We ran r2SCAN with the gap of HSE06, with independent particles on Zn$_{2}$SiO$_{4}$-III (Pnma, #62) and found that its film extinction coefficient at 532 nm is 0.00 and its thin-film refractive index (n) at λ = 532 nm is 1.70. We ran derived from AMSET without the carriers' screening of phonons (r2SCAN's bands fitted to HSE06's, with spin-orbit coupling), and from the phonons' Boltzmann equation (r2SCAN) on chalcopyrite MgGeP$_{2}$ and found that its n-type zT_max at 600 K with κ$_{lat}$ extrapolated from 300 K is 0.138. We ran r2SCAN on the (11-26) surface of Pd3C (R-3c) and found that its surface formation energy is 1.48 J/m2. When PbZn$_{2}$SiN$_{4}$ (Pmn2$_{1}$, #31) is calculated with HSE06, the HSE06 BTE lattice thermal conductivity κ$_{L}$ in the best-conducting direction at 300 K is 32.62 W/m·K. When CuMnVO4 (Cmcm) is calculated with r2SCANh, the E$_{f}$ is -2.03 eV/atom. When YZrSn (I4/mmm, #139) is calculated with r2SCAN, the calculated E$_{g}$ is 0.00 eV. We ran r2SCAN+rVV10, harmonic on PdSbAs (P2$_{1}$3, #198) and found that its lowest wavenumber of the cell-doubling phonons calculated with r2SCAN (negative if imaginary) is 55 1/cm, its largest vibrational wavenumber at the Brillouin-zone centre (r2SCAN, LO shift omitted) is 223 1/cm, its lowest zone-centre optical mode frequency calculated with r2SCAN (negative if imaginary) is 78 1/cm, its phonon DOS centroid (r2SCAN) is 158 1/cm, its r2SCAN ZPE is 29.5 meV atom⁻¹ and its r2SCAN first phonon gap ω$_{top}$/ω$_{bottom}$ (no gap = 1) is 1. We ran a calculation of effective masses (r2SCAN on HSE06's structure, without spin-orbit coupling) on BaMgO$_{2}$ (P3$_{1}$21, #152) and found that its splitting between the spin-up and spin-down valence band maxima is 0.00 eV. We ran r2SCAN+rVV10 on BaSrMgAs$_{2}$ (150) (Cmc2$_{1}$, #36) and found that its surface formation energy is 0.83 J/m2. Experiment gives MgTi2O5 (Cmcm) a formation enthalpy of -2509 kJ/mol (298 K, NIST-JANAF thermochemical tables). We ran r2SCAN+U on MgTi2O5 (C2/c) and found that its E$_{f}$ is -3.25 eV/atom. We ran Boltzmann equation in r2SCAN+rVV10 on In$_{5}$SnSb$_{3}$Te (P1, #1) (remark: without scattering by electrons) and found that its κ$_{L}$,max/κ$_{L}$,min at 300 K (r2SCAN, BTE) is 1.04, its smallest principal value of the lattice thermal conductivity tensor at 300 K from the Boltzmann transport equation with r²SCAN is 5.55 W/m·K, its orientation-averaged phonon thermal conductivity at 300 K from r²SCAN Boltzmann transport calculations is 5.67 W/m·K and its average lattice thermal conductivity at 300 K for a grain size of 20 nm (r2SCAN+rVV10) is 1.37 W/m·K. When Cr$_{2}$C (P$\bar{3}$1m, #162) (wavelength: 633, thickness: 10) is calculated with PBEsol, the smallest principal plasma frequency ħω_p is 3.92 eV, the ratio of the two largest principal plasma energies (smaller/larger) is 0.96, the optical reflectance for 633 nm light is 60 %, the −ε′/ε″ (633 nm) is 0.08, the color coordinate L* is 81 and the a* is 0.00. We ran Boltzmann equation in r2SCAN on CaGaON (Pca2$_{1}$, #29) and found that its proportion of κ$_{L}$ due to wave-like phonon tunnelling at 300 K (Boltzmann equation, r2SCAN) is 8.70 %, its κ$_{L}$,max/κ$_{L}$,min at 300 K (r2SCAN, BTE) is 1.42, its smallest principal value of the lattice thermal conductivity tensor at 300 K from the Boltzmann transport equation with r²SCAN is 5.91 W/m·K, its mean fractional phonon linewidth at T = 300 K from r²SCAN Boltzmann transport calculations is 2.49 % and its κ$_{l}$,avg at T = 300 K (r²SCAN) is 7.16 W/m·K. We ran r2SCAN+DMFT at 600 K with a fixed double counting, paramagnetic, with an assumed rate for phonons on Co21B6Sb2 (Fm-3m) and found that its ρ(T = 600 K) calculated within DMFT is 100 μΩ-cm. We ran r2SCAN on Hf$_{2}$Nb$_{2}$C$_{3}$ (C2/m, #12) and found that its net magnetic moment μ is 0.00 μB per atom. When Zr$_{6}$ZnBi$_{2}$ (P$\bar{6}$2m, #189) is calculated with phonons alone in r2SCAN, at 300 K, the electron MFP at 300 K from r²SCAN is 6.8 nm. We ran r2SCAN+rVV10 on CsLaTe$_{2}$ (10$\bar{1}$7) (R$\bar{3}$m, #166) and found that its surface formation energy is 0.40 J/m2. We ran r2SCAN+rVV10 on In$_{3}$Se$_{2}$ (R$\bar{3}$m, #166) and found that its hyperbolic window width ΔE is 0.00 eV, its CIELAB chroma C*$_{ab}$ is 6, its color coordinate L* is 76, its a* is -5, its CIELAB yellow-blue coordinate b* is -3 and its smallest principal plasma frequency ħω_p is 3.60 eV. When CrNb(P$_{2}$O$_{7}$)$_{2}$ (P1, #1) is calculated with r2SCAN+U, the shear modulus of elasticity is 43 GPa and the Young modulus is 107 GPa. When Zn$_{3}$Al$_{2}$S$_{6}$ (R3, #146) is calculated with Boltzmann equation in r2SCAN, the proportion of κ$_{L}$ due to wave-like phonon tunnelling at 300 K (Boltzmann equation, r2SCAN) is 1.10 %, the κ$_{L}$,max/κ$_{L}$,min at 300 K (r2SCAN, BTE) is 1.08, the smallest principal value of the lattice thermal conductivity tensor at 300 K from the Boltzmann transport equation with r²SCAN is 10.70 W/m·K, the mean fractional phonon linewidth at T = 300 K from r²SCAN Boltzmann transport calculations is 1.22 %, the orientation-averaged phonon thermal conductivity at 300 K from r²SCAN Boltzmann transport calculations is 11.27 W/m·K and the average lattice thermal conductivity at 300 K for a grain size of 20 nm (r2SCAN) is 2.05 W/m·K. When La$_{2}$MgPdO$_{6}$ (P2$_{1}$/c, #14) is calculated with r2SCAN, the ε$_{elec}$ from r2SCAN is 5.51. When Zn$_{3}$Ta$_{2}$O$_{8}$ (C2/c, #15) is calculated with DD-r2SCANH with spin-orbit coupling, the bandgap difference (lowest direct − fundamental, DD-r2SCANH) is 0.00 eV. When ordered Ba$_{0.5}$Sr$_{0.5}$PbO$_{3}$ (211) (Pmc2$_{1}$, #26) is calculated with r2SCAN, the surface formation energy is 0.98 J/m2. When CaCd$_{2}$Se$_{2}$S (Cmc2$_{1}$, #36) is calculated with DD-r2SCANH with spin-orbit coupling, the bandgap difference (lowest direct − fundamental, DD-r2SCANH) is 0.00 eV. When Sc$_{3}$Sn$_{7}$ (Cmmm, #65) is calculated with r2SCAN, the density is 6.76 g cm⁻³, the signed distance to the hull of all other phases (positive above) is 44 meV atom⁻¹, the cohesive energy E$_{c}$ is 3.87 eV/atom and the total density of states (TDOS) at E$_{F}$ is 0.36 per eV per atom. When Pd3Ge4 (R-3m) is calculated with r2SCAN, the compression modulus is 121 GPa. When Ca$_{3}$AgAl$_{3}$Ge$_{2}$ (P$\bar{6}$2m, #189) is calculated with r2SCAN, the shear modulus of elasticity is 52 GPa and the Young modulus is 123 GPa. When Mg(ClO4)2 (P21/c) is calculated with G₀W₀@r2SCAN, the calculated minimum direct band gap (G0W0+SOC) is 10.18 eV and the calculated offset of the smallest direct gap above the band gap in G0W0 with SOC is 0.04 eV. We ran r2SCAN+rVV10 on Sc3PbN (Pm-3m) (non-spin-polarized) and found that its volume per atom is 17.7 Å^3/atom. We ran a photodiode's simulation (drift-diffusion, with HSE06's gap and carriers and r2SCAN+rVV10's spectrum) on the barium cerium silver sulfide Ba2CeAg2S5 (C2/m) and found that its bandwidth-efficiency product (BEP) is 0.00 GHz and its quantum efficiency η at λ = 850 nm is 0.00 %. We ran HSE06 on CaMnPF (P4/nmm) and found that its calculated E$_{g}$ is 1.63 eV. When NaInSe$_{2}$ (Fd$\bar{3}$m, #227) is calculated with r2SCAN, the high-frequency dielectric constant ε$_{∞}$ is 6.66.